First-principles data

HSE06 run on ScCuRbBr6 in P1 finished: calculated VBM–CBM gap = 2.02 eV
HSE06 run on LuGdBa3S6 in R-3c finished: calculated VBM–CBM gap = 3.02 eV
HSE06 run on BiAlPd2Hf2 in I-42d finished: calculated VBM–CBM gap = 0.55 eV
HSE06 run on PdTlLiF6 in P4_2nm finished: calculated VBM–CBM gap = 3.31 eV
HSE06 run on CeLa2N3 in C2/c finished: calculated VBM–CBM gap = 0.00 eV
HSE06 run on V3TaSe8 in P-6m2 finished: calculated VBM–CBM gap = 0.00 eV
GW (G0W0@r²SCAN) run on YLiSe2 in R-3m finished: calculated VBM–CBM gap = 3.07 eV
r2SCAN run on C14 Laves phase Mg2Ba finished: calculated VBM–CBM gap = 0.00 eV
r2SCAN run on Cu2SrSe2 in I4/mmm finished: calculated VBM–CBM gap = 1.22 eV
GW (G0W0@r²SCAN) run on MgCdZn2S4 in I-42m finished: calculated VBM–CBM gap = 3.67 eV
r2SCAN run on Co9Ta2Sc in R-3m finished: calculated VBM–CBM gap = 0.00 eV
r²SCAN+rVV10 run on C4H5N3S in P-1 finished: calculated VBM–CBM gap = 3.98 eV
HSE06 run on rutile tin(IV) oxide in P4_2/mnm finished: calculated VBM–CBM gap = 2.84 eV; vs expt.: band gap 3.6 eV (300 K, optical)
r²SCAN+rVV10 run on Th3Bi4 in I-43d finished: calculated VBM–CBM gap = 0.29 eV
HSE06 run on LaPd3S4 in Pm-3n finished: calculated VBM–CBM gap = 0.00 eV
HSE06 run on YbNiSn in Pnma finished: calculated VBM–CBM gap = 0.00 eV; vs expt.: band gap 0 eV (a metal, no gap)
HSE06 run on Nb3AgS6 in P6_3/mcm finished: calculated VBM–CBM gap = 0.00 eV
HSE06 run on SrPaCl6 in R-3 finished: calculated VBM–CBM gap = 3.38 eV
HSE06 run on U3HgTl4O12 in Im-3m finished: calculated VBM–CBM gap = 2.77 eV
r2SCAN run on silver antimony disulfide in Fdd2 finished: calculated VBM–CBM gap = 0.82 eV; vs expt.: AgSbS2 (phase not stated): band gap 1.72 eV
r2SCAN run on TaZrC in C2/m finished: calculated VBM–CBM gap = 0.00 eV
HSE06 run on TmGdCs2S4 in P-3m1 (remark: 4f levels left out) finished: calculated VBM–CBM gap = 3.07 eV
HSE06 run on Rb2KHgF6 in P-1 finished: calculated VBM–CBM gap = 1.62 eV
r2SCAN run on Ti4V2Mo5 in P-1 finished: calculated VBM–CBM gap = 0.00 eV
r²SCAN+U run on NpLiNa2Br6 in R3 finished: calculated VBM–CBM gap = 2.79 eV
HSE06 run on Pt2NiZnO6 in Cmmm finished: calculated VBM–CBM gap = 2.55 eV
HSE06 run on AlLi3GeO5 in Pna2_1 finished: calculated VBM–CBM gap = 6.05 eV
HSE06 run on PtNi2 in Pm finished: calculated VBM–CBM gap = 0.00 eV
HSE06 run on PuNdRb2Te4 in P2/m (remark: 4f levels left out) finished: calculated VBM–CBM gap = 1.90 eV
r2SCAN run on AlHfMn2 in Fm-3m finished: calculated VBM–CBM gap = 0.00 eV
HSE06 run on Ag3O6Se in Cmc2_1 finished: calculated VBM–CBM gap = 0.00 eV
HSE06 run on Cs4Ca3Cl10 in I4/mmm finished: calculated VBM–CBM gap = 6.65 eV